ZnCrAlS4 (Imma) by PBEsol+SOC → highest spin moment of any atom 2.851 μ_B, maximum absolute m$_{orb}$ over all atomic sites 0.022 μ_B
rock-salt YN (Fm-3m) by GGA-PBEsol → average volume per atom 14.2 Å³/atom; vs measured: volume = 14.65 Å³/atom (diffraction)
trigonal Ga$_{2}$GeMn$_{2}$ (P$\bar{3}$m1) by GGA-PBEsol → density of states N(E) averaged over approximately E$_{F}$ ± 0.2 eV 0.617 states/eV per atom, spin polarization near the Fermi level 32.82 %, highest spin moment of any atom 1.920 μ_B
SrBiSe2F (P4/nmm) by rVV10 (remark: without LO-TO splitting) → ω$_{max}$(Γ) 299 cm⁻¹
Sr2PdAl (R3m), (11-20) surface, 13.1 Å film by r²SCAN → density of states N(E) averaged over approximately E$_{F}$ ± 0.2 eV 0.809 states/eV per atom
orthorhombic CaGa$_{2}$Ge$_{2}$Sr$_{2}$ (Immm), (010) face, 4.6 Å film by PET-OMat-S (machine-learned potential) → E$_{surf}$ 0.57 J m⁻²
tetragonal CaGaIr$_{2}$Si (P4/nmm), (100) face, 6.2 Å film by GGA-PBEsol → work function φ 4.32 eV
LaCoC2 (Cc), (010) surface, 10.8 Å film by AM05 (remark: doubtful: it includes the strain energy of another functional's geometry) → E$_{surf}$ 1.46 J m⁻²
monoclinic NaNbS$_{6}$ (Cc), tellurium-for-sulfur substitution (site 1 of 6), 1 in 24 by HSE → cell length a 7.683 angstrom, length of lattice vector b 13.08 angstrom, unit cell dimension c 7.241 angstrom, mean separation between the doped site and its nearest neighbour (NN) 2.379 angstrom, change in cell volume per atom 2.199 %
cubic GeTe by DFT-LDA → K$_{0}$ 59 GPa; vs measured: GeTe (R3m): bulk modulus = 36.7 GPa (resonant ultrasound spectroscopy at room temperature)
tetragonal Co$_{2}$FeGa (P4/mmm) by r²SCAN → density of states N(E) averaged over approximately E$_{F}$ ± 0.4 eV 0.565 states/eV per atom, spin polarization near the Fermi level -28.88 %, highest spin moment of any atom 2.997 μ_B
KLiO (Cmce), (001) surface, 6.4 Å film by HSE → computed minimum direct band gap 2.980 eV
trigonal Br$_{6}$CdCsSc (P312) by HISS (remark: doubtful) → direction-averaged hole mass m$_{h}$ (harmonic mean) 3.865 m_0
Fe7Co (P-6m2), (11-20) surface, 6.1 Å film by HSE → density of states N(E) averaged over approximately E$_{F}$ ± 0.2 eV 0.255 states/eV per atom, spin polarization near the Fermi level -26.44 %, highest spin moment of any atom 3.170 μ_B
MgTi2C (R3m) by HSE → density of states N(E) averaged over approximately E$_{F}$ ± 0.4 eV 0.488 states/eV per atom
hexagonal HfZr$_{2}$ (P6/mmm), neutral zirconium-on-hafnium antisite defect, 36-atom cell, Zr-rich by r²SCAN → defect formation energy -0.03 eV